## La1 Ni4 Sn2 Y1 (P-6m2), Cu_Ni defect (next to 1 La, 4 Ni, 3 Sn and 3 Y), 1 in 16
DFT-r2SCAN results
substitution energy: 0.1 eV

## As1 Ca2 Rh2 (P-1), P_As defect, 1 in 6
DFT-r2SCAN results
substitution energy: -0.4 eV

## rock-salt lead selenide (Fm-3m), Ca_Pb defect, 1 in 16
MS1 results
remark: doubtful: it includes the strain energy of another functional's geometry
substitution energy: -3.2 eV

## Ag7 Rh1 (Fm-3m)
DFT-HSE06 results
formation energy per atom: 0.1 eV per atom

## Cu5 Pd7 (C2/m), (1 0 0) face, 7.2 Å film
DFT-PBEsol results
remark: doubtful: the cells may differ in a second way, such as a distortion that only some of them made, so their differences needn't come from the stated change
surface energy σ: 1.8 J/m²

## Al5 As5 In1 Sb1 (Pm), Sb_i (q = 0) defect, 24-atom cell
DFT-HSE06 results
calculated energy of the lowest unoccupied state relative to the highest occupied state: 0.000 eV

## 4H-silicon carbide, Cd_Si defect (site 2 of 2), 1 in 16
MACE-MPA-0 (machine-learned potential) results
substitution energy: 4.3 eV

## Cu1 Pt7 (Fm-3m), Cd_Cu defect, 1 in 4
OFR2 results
remark: doubtful: it includes the strain energy of another functional's geometry
substitution energy: -0.5 eV

## Br2 Cl4 Rb2 Zr1 (I4/m), (1 0 1) face, 6.0 Å film
HSE12 results
electron affinity (EA): 2.9 eV

## As1 S2 (C2), nanosheet, 3 layers
mTASK results
ionization potential (IP): 5.8 eV

## Cl2 Cs2 F4 Rh1 (I4/mmm), (1 0 0) face, 3.5 Å film
WC results
largest local spin magnetic moment μ_spin: 0.681 μB

## CoPt5, (110) film, about 8 Å thick ({100} on the underlying cubic axes), with Ir for the outermost Co
DFT-PBEsol results
net magnetization: 0.3 μB per atom

## Al2 C1 (P-3m1)
r2SCAN+rVV10 results
D(E) averaged from about 0.4 eV below to about 0.4 eV above EF: 0.144 states/eV per atom

## Ag3 C6 K2 N6 Na1 (P-31m)
DFT-r2SCAN results
unit-cell parameter a: 6.880 Å
unit-cell edge length c: 8.688 Å
experiment: a = 7.051, c = 8.577 Å (diffraction)

## ordered InP0.5Sb0.5 (C2), (1 0 0) face, 10.9 Å film
DFT-HSE06 results
calculated direct gap Eg,dir: 1.282 eV

## As1 Lu12 P1 S8 (Amm2)
HISS results
D(E) averaged from about 0.4 eV below to about 0.4 eV above EF: 0.388 states/eV per atom

## Mo1 Nb2 O10 W1 (P-4m2)
CHGNet 0.3.0 (machine-learned potential) results
bulk modulus B: 45 GPa

## TiAl3-type TaPd3, Lu_Pd defect (site 1 of 2), 1 in 27
DFT-HSE06 results
remark: doubtful: it includes the strain energy of another functional's geometry
substitution energy: 1.6 eV

## Ge3Si8C (Cm), neutral Ge vacancy (next to 2 Ge and 2 Si), 36-atom cell, from the pure elements
PET-MAD-S 1.6 (machine-learned potential) results
ΔEf: 1.7 eV

## Ge1 Hf4 N2 P1 (P-6m2), (11-20) face, 8.2 Å film
DFT-HSE06 results
calculated band gap: 0.0 eV

## Fe3 Sn1 (Pm-3m), (1 1 1) face, 4.3 Å film
TM results
net magnetization: 1.9 μB per atom

## Cd2 Cs1 P2 Rb1 (P-3m1), (11-20) face, 4.4 Å film
DFT-PBEsol results
electron affinity (EA): 1.2 eV

## Al1 Be1 La3 S7 (P63), Te_S defect (site 1 of 3), 1 in 28
DD-RSH-CAM results
calculated largest Eg near the Fermi energy: 3.053 eV
calculated energy of the lowest unoccupied state relative to the highest occupied state: 3.053 eV

## B1 Ni6 Y2 (Fm-3m), (1 1 1) face, 17.8 Å film
r2SCAN+rVV10 results
remark: doubtful: the average over energy may be far from the value at the Fermi level itself, and can even change the other way
D(E) averaged from about 0.2 eV below to about 0.2 eV above EF: 0.510 states/eV per atom

## In1 Se4 Sn2 (I-42d), (1 1 0) face, 3.5 Å film
DFT-PBEsol results
D(E) averaged from about 0.2 eV below to about 0.2 eV above EF: 0.348 states/eV per atom

## Al1 Nb3 Ru4 (P4/mmm), V_Nb (q = 0) defect (14-fold site), 32-atom cell, from the pure elements
DFT-HSE06 results
remark: doubtful: it includes the strain energy of another functional's geometry
ΔEf: 1.7 eV

## Pb3Sn2S3Se2 (I4mm), (110) surface, 5.9 Å film
DFT-PBEsol results
ionization potential (IP): 4.2 eV

## As1 Hf2 Ni1 P1 (P63/mmc)
DFT-r2SCAN results
calculated band gap: 0.0 eV

## tetragonal bismuth oxybromide, nanosheet, 1 layer
r2SCAN+D3(BJ) results
ionization potential (IP): 7.6 eV
experiment: BiOBr (P4/nmm): ionisation energy = 5.94 eV (as-prepared powder, UPS)

## aluminum selenide (I41md), In_Al defect, 1 in 16
DFT-PBEsol results
substitution energy: 0.8 eV

## tin monoxide (P212121), (0 1 0) face, 5.4 Å film
DFT-r2SCAN results
electron affinity (EA): 3.3 eV
experiment: SnO (P4/nmm): electron affinity = 3.8 eV (printed film about 4 nm thick, UPS)

## Cd2 Nb1 O7 Ta1 (Cm)
DFT-r2SCAN results
median energy of optical excitations: 8.150 eV
ΔE_mix vs. C2/m Cd2Nb2O7 and C2/m Cd2Ta2O7: -0.158 meV atom⁻¹